Computed values

crystal; space group; case; measured; theory; result
Y₆SnP₂S₃; P1̄; neutral S antisite on the P site, supercell size: 36 atoms; -; PBEsol; density of states within about 0.4 eV of the Fermi energy 0.331 states/eV per atom
corundum-type divanadium trioxide; R3̄c; Zr atom occupying a vanadium lattice site, 1/16 substitution; -; HSEsol; "density of states within about 0.4 eV of the Fermi energy 0.006 states/eV per atom; total spin moment per cell 31 μ_B; largest atomic spin magnetic moment 1.931 μ_B"
TaNbVN₃; P3m1; -; -; WC; density of states within about 0.4 eV of the Fermi energy 0.180 states/eV per atom
PtPd8Zn2; C2/m; -; -; PBEsol; density of states within about 0.4 eV of the Fermi energy 0.980 states/eV per atom
Ca₂PtNiN; P4/mmm; Pd atom occupying a Pt lattice site, 1/6 substitution; -; r²SCAN; density of states within about 0.4 eV of the Fermi energy 0.371 states/eV per atom
MnAsS₄; -; neutral As antisite on the S site (next to 1 As and 2 Mn) in a sheet, supercell size: 36 atoms; -; PBEsol; "density of states within about 0.4 eV of the Fermi energy 0.255 states/eV per atom; spin polarization near the Fermi level -37.14 %; total spin moment per cell 12.97 μ_B; largest atomic spin magnetic moment 2.413 μ_B"
Fe₃Ge; Pm3̄m; -; ordered moment = 2.2 μB (for Fe, by magnetisation measurements); LDA (VWN); "density of states within about 0.4 eV of the Fermi energy 1.069 states/eV per atom; spin polarization near the Fermi level -55.34 %; largest atomic spin magnetic moment 2.153 μ_B"
TiPtCu₄; F4̄3m; -; -; r²SCAN; density of states within about 0.4 eV of the Fermi energy 0.468 states/eV per atom